First-principles data

Task: estimate the DFT-PBEsol result for ordered NiP0.5As0.5 in C2/m, #12 (under 2 GPa pressure).
Answer: N(EF) 0.431 states/eV per atom

Task: estimate the PBE+D3 result for AlCIn in F-43m, #216 (remark: doubtful).
Answer: Fermi velocity averaged over the Fermi surface 10.59 10⁵ m/s

Task: estimate the DFT-PBE result for ordered Sn0.4Si0.6 in R3m, #160 (keeping the Ge2Si3 lattice).
Answer: average nearest-neighbor distance ⟨dNN⟩ 2.367 Å and mean bond length between the Sn site and its 4 nearest neighbours 2.536 Å

Q: What does DFT-r2SCAN give for Hf2MoTi in Fm-3m, #225 (remark: doubtful: it includes the strain energy of another functional's geometry)?
A: The E_form is 0.07 eV/atom.

Q: What does DFT-PBE give for N3NbTaZr in Imm2, #44 (under uniaxial strain of +0.5% in the [100] direction)?
A: The unit cell dimension a is 3.159 Å, the b lattice parameter is 4.471 Å, the lattice parameter c is 9.558 Å, the ρ_calc is 10.02 g/cm^3, the average nearest-neighbor distance ⟨dNN⟩ is 2.213 Å and the minimum first-shell distance around Nb is 2.236 Å.

Q: What does DFT-r2SCAN give for aluminium arsenide in F-43m, #216 (keeping the AlP lattice)?
A: The hole effective mass (harmonic mean over directions) is 0.294 m₀.

Q: What does DFT-PBE give for In2O6W in P4_2/mnm, #136 (-2% isotropic strain within the (001) plane)?
A: The unit cell dimension a is 4.779 Å, the lattice parameter c is 9.790 Å, the ρ_calc is 7.566 g/cm^3, the average nearest-neighbor distance ⟨dNN⟩ is 1.971 Å, the minimum first-shell distance around W is 1.923 Å and the longest W–neighbour distance in the first coordination sphere is 1.935 Å.

Q: What does DFT-PBEsol give for a two-dimensional structure of tantalum(IV) telluride?
A: The WF is 4.49 eV.

Q: What does PBE0 give for AlAs3GaIn in P3m1, #156 (keeping the InGaAlSb3 lattice)?
A: The computed minimum direct band gap is 0.545 eV.

Task: estimate the r2SCAN+rVV10 result for 1T-hafnium(IV) sulfide in P-3m1, #164 (remark: without LO-TO splitting).
Answer: maximum zone-center phonon frequency (no LO-TO splitting) 337 1/cm
As measured, HfS2 (P-3m1) has a highest zone-centre phonon of 340.2 cm⁻¹ (1T, 300 K, Raman scattering).

Q: What does DFT-PBEsol give for Tl3AsS3 in R3m (+1% biaxial strain in the (11-20) plane)?
A: The electron effective mass is 0.33 m₀.

Task: estimate the DFT-PBE result for CdPb5Te6 in C2/m, #12 (remark: without LO-TO splitting).
Answer: maximum zone-center phonon frequency (no LO-TO splitting) 112 1/cm

Task: estimate the PET-OMAD-S (machine-learned potential) result for Cd3S2Se in P3m1, #156 (+0.75% isotropic strain within the (0001) plane).
Answer: strain energy 0.868 meV atom⁻¹ and mean in-plane stress σ∥ (positive = tensile) 0.702 GPa

Q: What does PW91 give for ordered Mg0.5Zn0.5O in Pmn2_1, #31 (-2.4% [001] uniaxial strain, lateral dimensions fixed)?
A: The computed minimum direct band gap is 1.750 eV.
In experiments on Mg0.5Zn0.5O (alloy, P63mc), the band gap is 4.5 eV (film).

Q: What does optB88-vdW give for ordered W0.75Mo0.25S0.5Se1.5 in Pm, #6 (under uniaxial strain of +4.5% in the [010] direction)?
A: The atomic volume is 21.2 Å^3/atom.

Q: What does DFT-PBEsol give for Au2Ba3 in R-3, #148 (+1% isotropic strain within the (0001) plane)?
A: The computed bandgap energy is 0.00 eV.